MgZn2O3 [I-4m2, No. 119] (at 4 gigapascals) was studied in WC, where its calculated band gap equals 1.44 eV. As measured, MgZn2O3 (alloy, P63mc) has a band gap of 3.99 eV (film, optical transmission).

Rh3Zn2Sb [P-3m1, No. 164] (uniaxially strained by +3% along [11-20]) was studied in r²SCAN, where its electronic DOS in a window of about ±0.2 eV centered on the Fermi energy equals 0.515 states/eV per atom and its stress along the uniaxial loading direction (positive for tension) equals 5.224 GPa.

Within GGA-PBEsol, Rb2NaKH4 [Cmmm] (remark: without LO-TO splitting) is found to have a highest phonon wavenumber at q = 0 (without LO–TO splitting) of 831 1/cm.

Zr5Sn3O16 [P1] was studied in HSE06, where its calculated band gap equals 4.38 eV.

Ta4Rh [I4/m, No. 87] was studied in r²SCAN+SOC, where its electronic DOS in a window of about ±0.2 eV centered on the Fermi energy equals 0.639 states/eV per atom.

Within GGA-PBEsol, CsNaOsO4 [I-4, No. 82] is found to have an average electron effective mass of 3.62 m₀.

Within r²SCAN, LiZrSe2 [P-3m1] (-1.5% uniaxial strain along [0001]) is found to have a volume of 20.0 Å3/atom.

Within LDA, TiNbGa2As2 [P4mm, No. 99] is found to have a volume of 16.1 Å3/atom.

GaAl2PAs2 [P3m1] (-1.2% biaxial strain in the (0001) plane) was studied in HSE06, where its calculated band gap equals 1.84 eV.

Ag2RuBr6 [R-3, No. 148] was studied in TM, where its maximum site-projected spin moment equals 1.066 μB.

Within PBEsol+D3, Sr2AsCl [R-3m, No. 166] is found to have an average electron effective mass of 0.40 m₀.

Within HSE12, Al4P2AsSb [Amm2] (-1.5% biaxial strain in the (001) plane) is found to have a calculated band gap of 1.06 eV.

Cs2RbTlCl4 [I4/mmm] (-2% uniaxial strain along [001]) was studied in HSE06+BSE, where its E_b (lowest direct exciton) equals 1.224 eV, its energy of the first bright exciton equals 3.745 eV and its RI at 589 nm (incl. excitons) equals 1.877.

Within r²SCAN, HfZr3CN3 [Pm-3m, No. 221] is found to have an enthalpy of formation of -1.74 eV/atom.

Within GGA-PBEsol, CaInAlS4 [Cmcm, No. 63] is found to have a G_VRH of 11.19 GPa, a Young's modulus (Voigt–Reuss–Hill average) of 31.44 GPa, an isotropic Poisson ratio (VRH) of 0.405, a speed of sound (longitudinal, polycrystalline) of 4.757 km/s and an isotropic aggregate V_S of 1.898 km/s.

Within PBEsol+DMFT, L12 TiPt3 [Pm-3m, No. 221] (at 4 gigapascals) is found to have a calculated band gap of 0.00 eV.

Within rVV10, In2Sb2TeS3Se2 [Pm, No. 6] is found to have a highest Γ-point phonon frequency of the simulation cell of 308.3 1/cm.

CuNb2S6 [P-1, No. 2] was studied in GGA-PBEsol, where its electronic DOS in a window of about ±0.4 eV centered on the Fermi energy equals 0.322 states/eV per atom, its G_VRH equals 22.54 GPa, its Young's modulus (Voigt–Reuss–Hill average) equals 58.49 GPa, its highest Γ-point phonon frequency of the simulation cell equals 411.7 1/cm, its isotropic Poisson ratio (VRH) equals 0.297 and its speed of sound (longitudinal, polycrystalline) equals 4.480 km/s.

BaMgPt2Al [I-4m2, No. 119] was studied in r²SCAN, where its electronic DOS in a window of about ±0.2 eV centered on the Fermi energy equals 0.440 states/eV per atom, its free-carrier plasma energy averaged over all directions equals 4.765 eV, its intraband plasma energy for polarisation parallel to the basal plane equals 4.890 eV, its Drude plasma energy ħω_p along the c axis equals 4.504 eV, its bulk resistivity × MFP, directional mean equals 14.78 10⁻¹⁶ Ω m² and its in-plane ρλ product equals 13.50 10⁻¹⁶ Ω m².

Within HSE06, AgSn2Te3 [Immm, No. 71] (uniaxially strained by +1% along [010]) is found to have an electronic DOS in a window of about ±0.2 eV centered on the Fermi energy of 0.339 states/eV per atom, an E(ε) − E(0) of 0.620 meV/atom and a stress along the uniaxial loading direction (positive for tension) of 0.834 GPa.

Within r²SCAN, Cd2Sn2AsP2Sb [C2, No. 5] is found to have a volume of 28.4 Å3/atom.

Within r²SCAN, MgYIr2Ga2 [P-3m1] is found to have a lattice constant a of 4.316 Å, a lattice constant c of 6.547 Å, a D_calc of 10.02 g cm⁻³ and an average nearest-neighbor distance of 2.645 Å.

Within HSE06, Cu2CaCl4 [P-42m, No. 111] is found to have a calculated minimum direct band gap of 3.414 eV.

Within SevenNet-0+D3(BJ) (machine-learned potential), Bi2Sb2S2TeSe3 [Cm, No. 8] is found to have a G_VRH of 12.09 GPa, a Young's modulus (Voigt–Reuss–Hill average) of 32.66 GPa, a highest Γ-point phonon frequency of the simulation cell of 221.4 1/cm, an energy relative to the composition-weighted average of BiSbSTe2 and BiSbSSe2 in their Cm forms of -6.650 meV/atom and an isotropic Poisson ratio (VRH) of 0.351.